1. CsLuMn2O6 [P-6m2, no. 187], at 3 GPa: SCAN net moment 0.60 μB/atom
2. Cd5HgS3Se3 [Cm, no. 8]: WC mean electron mass 0.05 m_e
3. Ti6Co3Al7 [Pmm2, no. 25], at 10 GPa: DFT-r2SCAN density of states within about 0.4 eV of the Fermi level 0.725 states/eV per atom, spin polarisation near the Fermi level -1.94 %, largest spin moment on one atom 1.119 μB
4. SnWO5 [Cc, no. 9], at 2 GPa: DFT-PBEsol (remark: doubtful) mean electron mass 1.30 m_e
5. Ge4SSe3 [Pm, no. 6], +0.5% uniaxial strain parallel to [001]: DFT (LDA) mean electron mass 0.24 m_e
6. WNbO4 [P-6m2, no. 187]: PBE+D3(BJ) lattice constant a 2.892 Å, lattice constant c 9.857 Å, density 7.924 g/cm³, mean distance to the nearest neighbour 2.058 Å, shortest distance from W to its first shell of neighbours 2.062 Å, longest distance from W to its first shell of neighbours 2.062 Å
7. cesium oxide [R-3m, no. 166], -3% (0001) biaxial strain: DFT (LDA) energy relative to the unstrained cell 6.949 meV/atom, mean in-plane stress, positive in tension -1.335 GPa
8. InGaAlP3 [Cm, no. 8]: DFT-r2SCAN bulk modulus 82 GPa
9. manganese sulfide [R-3m, no. 166], -1.2% (0001) biaxial strain: DFT (LDA) calculated band gap 0.42 eV
10. TaMn2B6 [P6/mmm, no. 191]: MACE-MPA-0 (machine-learned potential) shear modulus (Hill average) 170.8 GPa, Young's modulus (Hill average) 414.3 GPa, elastic constant C11 594.4 GPa, elastic constant C12 173.4 GPa, elastic constant C13 135.6 GPa, elastic constant C33 264.9 GPa
11. germanium: optB88-vdW volume 24.4 Å³/atom; vs measured: volume 22.64 Å³/atom (298 K, diffraction)
12. zinc-blende boron nitride: GW (G0W0 from PBE) calculated band gap 6.06 eV; vs measured: band gap 6.0 eV (cubic, uncertainty 0.5 eV, X-ray emission spectra)